Calculations on Ag2CoSn in Pm with PBEsol yield an energy of formation of 0.2 eV/atom.
Calculations on Ba$_2$LaTaO$_6$ in R$\bar{3}$ ((0001)-plane biaxial strain: +4.5%) with PET-OMAD-S (machine-learned potential) yield a lowest optical phonon at the zone centre (negative if imaginary) of 68.40 cm⁻¹.
With PET-MAD-S 1.6 (machine-learned potential), we obtain for NbW$_3$ in Ama2 a lowest optical phonon at the zone centre (negative if imaginary) of 101.4 cm⁻¹.
With PBEsol, we obtain for Ca$_2$OsH$_6$ in Fm$\bar{3}$m (at the lattice parameters of Sr$_2$OsH$_6$) a mean distance to the nearest neighbour of 1.940 Å and a mean distance from the Ca site to its 12 nearest neighbours of 2.675 Å.
Calculations on HfCoNiSi$_2$ in I$\bar{4}$m2 with PBEsol yield a lattice constant a of 3.688 Å, a lattice constant c of 9.630 Å, a density of 8.933 g/cm³, a mean distance to the nearest neighbour of 2.356 Å, a shortest distance from Si to its first shell of neighbours of 2.233 Å and a longest distance from Si to its first shell of neighbours of 2.296 Å.
Calculations on TiCo in Pm$\bar{3}$m (P = 12 GPa) with r2SCAN yield a density of states within about 0.2 eV of the Fermi level of 0.631 states/eV per atom, a mean Fermi velocity of 4.270 10⁵ m/s and a spin polarisation near the Fermi level of 66.93 %.
With PET-OMAD-S (machine-learned potential), we obtain for ordered In$_{0.8}$Al$_{0.2}$As$_{0.2}$Sb$_{0.8}$ in R$\bar{3}$m a bulk modulus of 55 GPa.
With PBE, we obtain for LiGaAsCl in I2$_1$2$_1$2$_1$ a lowest optical phonon at the zone centre (negative if imaginary) of 48.80 cm⁻¹.
Calculations on CuAl2-type AgIn$_2$ with PBE yield an energy of formation of 0.0 eV/atom.
With rev-vdW-DF2, we obtain for ordered Sn$_{0.625}$Ge$_{0.375}$O in Cm (P = 1 GPa) a lattice constant a of 4.892 Å, a lattice constant b of 4.665 Å, a lattice constant c of 22.78 Å, a density of 6.003 g/cm³, a mean distance to the nearest neighbour of 2.030 Å and a shortest distance from O to its first shell of neighbours of 1.922 Å.
Calculations on WMoCo6 in P-6m2 (+2% uniaxial strain along [11-20]) with MACE-MPA-0 (machine-learned potential) yield a volume of 12 Å³/atom.
Measurements on unstrained Si3N4 (cubic spinel, Fd-3m) find a band gap of 4.8 eV (powder, soft X-ray absorption and emission spectroscopy). Calculations on willemite-II trisilicon tetranitride in I$\bar{4}$3d (-2.4% uniaxial strain parallel to [111]) with HSE06@PBE yield a computed smallest direct gap of 5.462 eV.
Calculations on VCl2 in C2/m (+4.5% shear strain between [010] and [001]) with LDA yield a net moment of 0.0 μB/atom.
With PBEsol, we obtain for ordered Sn$_{0.75}$Ge$_{0.25}$ in C2/m (+0.75% uniaxial strain parallel to [100]) a longest distance from Sn to its first shell of neighbours of 3.116 Å and a mean transverse strain of -0.235 %.
Calculations on ordered Sn$_{0.25}$Ge$_{0.25}$Si$_{0.5}$O$_2$ in P1 with HSE06@PBE yield a computed band gap of 4.9 eV.
With PBE+U, we obtain for rutile manganous fluoride a lowest optical phonon at the zone centre (negative if imaginary) of -78.25 cm⁻¹.
Calculations on L12 AuCu3 in Pm-3m (+1.6% biaxial strain in the (001) plane) with PBE (remark: doubtful) yield a mean Fermi velocity of 8.332 10⁵ m/s.
With SCAN, we obtain for HfNb3O8 in Immm (remark: doubtful: it includes the strain energy of another functional's geometry) an energy of formation of -3.0 eV/atom.
With SCAN, we obtain for Ta$_3$SiC$_4$ in P$\bar{4}$3m (remark: doubtful: it includes the strain energy of another functional's geometry) an energy of formation of 0.1 eV/atom.
With PBE, we obtain for Au$_3$Sn in P$\bar{6}$m2 (P = 10 GPa) a density of states within about 0.2 eV of the Fermi level of 0.304 states/eV per atom and a mean Fermi velocity of 11.45 10⁵ m/s.
In experiments on unstrained SiO2 (C2221), the volume is 15.08 Å³/atom (diffraction). Calculations on orthorhombic tridymite (silicon(IV) oxide) in C222$_1$ (-2.4% uniaxial strain parallel to [100]) with Tersoff (force field) yield a volume of 15 Å³/atom.
With rSCAN, we obtain for tetragonal barium dicarbide in I4/mmm a volume of 23 Å³/atom.
With PBEsol, we obtain for a 2D sheet of TiSnTeSSe$_2$ (under an in-plane biaxial strain of +2%) an electron affinity of 5.6 eV.
With PBE+D3(BJ), we obtain for In2SeS in R3m a volume of 28 Å³/atom.
Calculations on ordered CuIn$_{0.5}$Ga$_{0.5}$O$_2$ in P2/m with PBEsol yield a mean electron mass of 0.49 m_e.
Calculations on B$_4$NPAs$_2$ in Pmm2 (P = 3 GPa) with PBE+D3(BJ) yield a lattice constant b of 6.328 Å, a density of 3.690 g/cm³, a mean distance to the nearest neighbour of 1.719 Å and a change in volume of -9.180 %.
When Ge3N4 (phase not stated) is measured, the formation enthalpy is -65.3 kJ/mol (298 K). With PET-MAD-S 1.6 (machine-learned potential), we obtain for β-Ge3N4 in P63/m an energy of formation of -0.2 eV/atom.
With SevenNet-l3i5 (machine-learned potential), we obtain for BaLaRu2O6 in Fm-3m (remark: without LO-TO splitting) a top optical phonon of 600 cm-1.
Calculations on PtInGa in F-43m with LDA (remark: without LO-TO splitting) yield a top optical phonon of 170 cm-1.
Calculations on Al3PAs2 in P3m1 with revTPSS yield a hole mass (harmonic mean over directions) of 0.316 m_e.
When unstrained CsCdF3 (perovskite (cubic), Pm-3m) is measured, the density is 5.639 g/cm³ (298 K, X-ray). Calculations on cubic perovskite caesium cadmium fluoride in Pm$\bar{3}$m ((001)-plane biaxial strain: -0.8%) with PBEsol yield a density of 5.725 g/cm³, a mean distance to the nearest neighbour of 2.400 Å, a shortest distance from Cd to its first shell of neighbours of 2.211 Å, a longest distance from Cd to its first shell of neighbours of 2.242 Å and a strain normal to the (001) plane of 0.598 %.
With MACE-MPA-0 (machine-learned potential), we obtain for MgSnS$_3$ in P1 a volume of 23 Å³/atom.